First-principles data

formula	symmetry	case	observed	functional	remark	ω_max(Γ) [1/cm]
Pd-Cu-Sn compound Pd₂CuSn₄	R3̄m	-	-	r2SCAN	without LO-TO splitting	214
cubic BN	-	+2.4% uniaxial strain along [001]	unstrained BN (zinc blende (cubic), F-43m): highest zone-centre phonon = 1056 cm⁻¹ (Raman scattering)	HSE06	without LO-TO splitting	1066